formula, symmetry, functional, atomic volume [A^3/atom], experiment
cubic BaNiSi (barium nickel silicide), "P213, cubic", r2SCAN, 22.6, -
RaCu2S2, I4/mmm, r2SCAN, 20.0, -
orthorhombic ordered Ba0.5Sr0.5, "Imma, orthorhombic", r2SCAN, 61.0, -
tetragonal LaPd8Al4 intermetallic, "I4/mmm, tetragonal", r2SCAN, 16.1, -
monoclinic nickel niobate, "C2/m, monoclinic", r2SCAN+U, 11.3, NiNb2O6 (Pbcn): volume = 11.09 Å³/atom (diffraction)
orthorhombic La2OS2, "Ibam, orthorhombic", r2SCAN, 22.6, -
rhombohedral manganese aluminum, "R-3m, rhombohedral", r2SCAN, 14.1, -
Ti2PtCu, P21/m, r2SCAN, 14.8, -
tetragonal WNiRu2 intermetallic, "P4/mmm, tetragonal", r2SCAN, 13.3, -
orthorhombic ScNiC2 (scandium nickel carbide), "Amm2, orthorhombic", r2SCAN, 10.6, -
Na8SnSb4, Fd-3m, r2SCAN+rVV10, 30.6, volume = 31.27 Å³/atom (diffraction)
orthorhombic Sc4ZnSnO (scandium zinc tin oxide), "Cmcm, orthorhombic", r2SCAN, 19.4, -
orthorhombic CuNi2Se4 (copper nickel selenide), "Cmmm, orthorhombic", r2SCAN, 18.2, -
monoclinic C12H10CoN6O6, "P21/c, monoclinic", r2SCAN+rVV10, 9.9, -
Na4ThMo4O16, I41/a, r2SCAN, 15.4, -
AgGaCl4, I-4, r2SCAN+rVV10, 26.7, -
trigonal ScPd3Ga2 intermetallic, "P-3m1, trigonal", r2SCAN, 15.5, -
monoclinic Y2CoGa3 intermetallic, "Cm, monoclinic", r2SCAN, 19.5, -
monoclinic Pd8Pt2Cu intermetallic, "C2/m, monoclinic", r2SCAN, 14.7, -
orthorhombic ordered PtIn0.5Al0.5, "Pmmm, orthorhombic", r2SCAN, 16.1, -
orthorhombic CaThGa3 intermetallic, "Cmcm, orthorhombic", r2SCAN, 23.7, -
monoclinic SrFeGe2 (strontium iron germanide), "P21/m, monoclinic", r2SCAN, 20.9, -
trigonal CsGeSb, "P3m1, trigonal", r2SCAN+rVV10, 35.4, -
rhombohedral K2Pd2Tl intermetallic, "R-3m, rhombohedral", r2SCAN+rVV10, 37.6, -
trigonal Ba3Fe2WO9 (barium iron tungsten oxide), "P-3m1, trigonal", r2SCAN+U, 13.2, -
orthorhombic ScMg2Ru intermetallic, "Immm, orthorhombic", r2SCAN, 18.4, -
orthorhombic NiPd14Te (nickel palladium telluride), "Amm2, orthorhombic", r2SCAN, 15.1, -
orthorhombic Mn3Fe2RhAs3 (manganese iron rhodium arsenide), "Amm2, orthorhombic", r2SCAN, 13.9, -
monoclinic La2TcO6 (lanthanum technetium oxide), "P21/c, monoclinic", r2SCAN, 14.8, -
trigonal Sr2AgAuBi2 intermetallic, "P3m1, trigonal", r2SCAN+rVV10, 29.3, -
tetragonal NbPd6Ag intermetallic, "P4/mmm, tetragonal", r2SCAN, 15.4, -
Na3HoEr2Te6, C2/m, r2SCAN+rVV10, 30.6, -